DFT results

Formula; Symmetry; System; Theory; Calculated minimum vertical band gap [eV]; experiment
rubidium potassium platinum telluride (RbKPtTe2); Imm2; (100) surface plane, 4.0-Å-thick slab; HSE06; 0.725; -
Au2Sr2PAs(11-20) slab; P-6m2; 8.8-Å-thick slab; HSE06; 1.018; -
stishovite (SiO2); P42/mnm; (100) surface, 6.3 Å film; revTPSS; 4.991; bulk SiO2 (P42/mnm): optical gap 8.75 eV (single crystal, 290 K, optical absorption threshold)
CsPbBr3 (cesium lead tribromide); Cmcm; (100) surface plane, 6.7-Å-thick slab; PBEsol; 1.704; -
cadmium zinc sulfide (CdZnS2); Pmc2_1; (010) surface plane, 20.6-Å-thick slab; HISS; 3.177; -
YBO2Se(100) slab; Cmc2_1; 5.6-Å-thick slab; LDA; 2.976; -
SbAsTe3; C2/m; two-dimensional structure, 2-layer slab; rVV10; 0.532; -
CuBaSeF(100) slab; P4/nmm; 4.2-Å-thick slab; HSE06; 1.999; bulk CuBaSeF (P4/nmm): optical gap 3.0 eV (at about 300 K)
lead cadmium sulfide (Pb5CdS6); C2/m; (100) surface plane, 10.1-Å-thick slab; HSE06; 1.683; -
potassium sodium mercury bromide (KNaHg2Br6); R-3; (11-20) surface plane, 14.2-Å-thick slab; HSE12+SOC; 3.935; -
Si3Ge2Sn(100) slab; I-4m2; 6.0 Å slab, dangling bonds saturated with H; WC; 0.969; -
barium thorium copper selenide (Ba2ThCu2Se5); C2/m; (010) surface plane, 6.3-Å-thick slab; HSE06; 1.086; -